Computed values

Formula; Space group; Case; experiment; Functional; Result
ZrS₃; No. 63; -; ZrS3 (P21/m): hole mass 0.87 m_e (along b, nano-ARPES); EV93; mh* (harmonic average over directions) 1.024 mₑ
Mg5BeNiSe8; Immm; -; -; HSE06; formation enthalpy -0.98 eV/atom
Hf₂TaSnS₈; No. 156; -; -; r2SCAN+rVV10; "near-Fermi-level density of states (DOS, window half-width ≈ 0.4 eV) 0.207 states/eV per atom; GH 26.99 GPa; Young's modulus (Voigt–Reuss–Hill average) 66.10 GPa; elastic tensor component C11 151.8 GPa; elastic tensor component C12 34.26 GPa; elastic tensor component C13 9.77 GPa"
Pb3SSe2; P-3m1; -0.75% biaxial strain in the (0001) plane; -; r2SCAN; "unit-cell parameter a 4.289 Å; cell length c 10.66 Å; ρ 7.936 g cm⁻³; average nearest-neighbour interatomic distance 3.035 Å; shortest center-to-vertex distance in the S coordination polyhedron 2.998 Å; maximum distance from S to its first-shell neighbors 2.998 Å"